First-principles data

Crystal & Space group & System & Theory & Remark & Result & expt. \\
\hline
C$_2$N$_2$Se$_3$ & Pnma & P = 3 GPa & rVV10 & - & calculated bandgap 1.51 eV & - \\
HfCr2N & Cmmm & - & MS-B86bl & - & D(E) averaged from about 0.4 eV below to about 0.4 eV above E$_F$ 0.875 states/eV per atom & - \\
NbW$_3$Ni$_4$Ge$_4$ & Pm & - & GGA-PBEsol & - & volume 13.4 Å^3/atom & - \\
Zr$_4$VN$_5$ & R$\bar{3}$m & - & optB88-vdW & - & D(E) averaged from about 0.2 eV below to about 0.2 eV above E$_F$ 0.477 states/eV per atom & - \\
CsSbN2 & Fd-3m & at 2 GPa & vdW-DF-C09 & - & volume 22.3 Å^3/atom & - \\
CuS & C2/m & - & r²SCAN & - & lattice parameter a 6.568 Å; b-axis length 3.385 Å; unit-cell parameter c 6.095 Å; mass per unit volume 5.098 g/cm^3; mean distance to the closest neighbouring atom 2.251 Å; angle β between the conventional lattice vectors a and c 113.2 ° & CuS (P63/mmc): density = 4.76 g/cm³ \\
Mg$_2$HfZrN$_4$ & P2/m & - & GGA-PBEsol & - & lattice parameter a 5.424 Å; b-axis length 3.186 Å; unit-cell parameter c 5.518 Å; mass per unit volume 6.929 g/cm^3; mean distance to the closest neighbouring atom 2.217 Å; angle β between the conventional lattice vectors a and c 109.8 ° & - \\
MgCo$_6$GaC$_2$ & Fm$\bar{3}$m & -3% strain applied along the [111] axis & GGA-PBEsol & - & volume 10.1 Å^3/atom & - \\
ZnTiGa$_2$ & P4/mmm & with the lattice vectors of MgTiGa$_2$ & r²SCAN & - & D(E) averaged from about 0.2 eV below to about 0.2 eV above E$_F$ 0.298 states/eV per atom; average electron speed at the Fermi level 6.712 10⁵ m/s; polycrystalline shear modulus in the Voigt-Reuss-Hill approximation 52.74 GPa; Hill-averaged Young's modulus 128.7 GPa; second-order elastic constant C$_{11}$ 150.6 GPa; second-order elastic constant C$_{12}$ 29.83 GPa & - \\
Pb3MoO6 & C2/m & - & r²SCAN & - & strong-absorption onset (α = 10 μm⁻¹) 2.272 eV; reflectivity R(λ = 589 nm) 30.56 %; refractive index at 589 nm 3.456; imaginary part of the refractive index at 589 nm 0.231; refractive index at 193 nm 1.902; imaginary part of the refractive index at 193 nm 1.241 & - \\
CaZnGa$_3$ & I$\bar{4}$m2 & - & OFR2 & - & D(E) averaged from about 0.2 eV below to about 0.2 eV above E$_F$ 0.199 states/eV per atom & - \\
MnFeSn & Pnma & -3.6% biaxial strain in the (001) plane & r²SCAN & - & D(E) averaged from about 0.4 eV below to about 0.4 eV above E$_F$ 0.583 states/eV per atom; near-E$_F$ spin polarization -32.70 %; largest atomic spin magnetic moment 3.201 μB & - \\
LaCoPbN & P4/nmm & - & N12 & - & net magnetic moment μ 0.10 μB/atom & - \\
NiAlSn & I4mm & - & GGA-PBEsol & - & mass per unit volume 6.793 g/cm^3; mean distance to the closest neighbouring atom 2.575 Å; lattice parameter a 2.968 Å; unit-cell parameter c 11.34 Å; average distance from the Ni site to its 14 nearest neighbors 2.924 Å & - \\
CdMg5S5Se & P3m1 & - & PET-OMAD-S (machine-learned potential) & - & polycrystalline shear modulus in the Voigt-Reuss-Hill approximation 15.07 GPa; Hill-averaged Young's modulus 41.38 GPa; second-order elastic constant C$_{11}$ 76.24 GPa; second-order elastic constant C$_{12}$ 47.65 GPa; second-order elastic constant C$_{13}$ 40.27 GPa; second-order elastic constant C$_{33}$ 77.77 GPa & - \\
Ca$_4$Sn$_3$O$_{10}$ & I4/mmm & - & r²SCAN & - & calculated lowest direct band-gap energy E$_{dir}$ 3.358 eV & - \\
PbTi$_2$N & R$\bar{3}$m, No. 166 & - & HSE & - & D(E) averaged from about 0.2 eV below to about 0.2 eV above E$_F$ 0.422 states/eV per atom; average electron speed at the Fermi level 5.488 10⁵ m/s & - \\
TiV$_6$Mn$_2$ & C2/m & - & HISS & - & D(E) averaged from about 0.2 eV below to about 0.2 eV above E$_F$ 0.524 states/eV per atom & - \\
La$_2$Sc$_4$P$_2$S & Cm & - & MACE-MPA-0 (machine-learned potential) & - & polycrystalline shear modulus in the Voigt-Reuss-Hill approximation 30.15 GPa; Hill-averaged Young's modulus 76.66 GPa; Hill-averaged Poisson ratio 0.271; speed of sound (longitudinal, polycrystalline) 4.668 km/s; transverse elastic wave velocity in the polycrystal 2.616 km/s; elastic Debye temperature θ$_D$ 304.4 K & - \\
C$_8$H$_{14}$O$_6$Se$_2$ & P$\bar{1}$ & - & r2SCAN+D3(BJ)-ATM & - & volume 9.3 Å^3/atom & - \\
Ni$_5$GaSi & P4/mmm & - & r²SCAN & - & D(E) averaged from about 0.2 eV below to about 0.2 eV above E$_F$ 0.926 states/eV per atom & - \\
C$_5$H$_5$NO$_3$S & P2$_1$/c & P = 2 GPa & rVV10 & - & volume 8.9 Å^3/atom & C5H5NO3S (P21/c) at ambient pressure: volume = 10.26 Å³/atom (298 K, diffraction) \\
rock-salt TbTe & - & (110)-plane biaxial strain: +2% & GGA-PBEsol & - & volume 29.7 Å^3/atom & unstrained TbTe (Fm-3m): volume = 28.51 Å³/atom (diffraction) \\
TaNb4MoC3 & Cm & - & SevenNet-0 (machine-learned potential) & without LO-TO splitting & highest Γ-point phonon frequency 598 cm-1 & - \\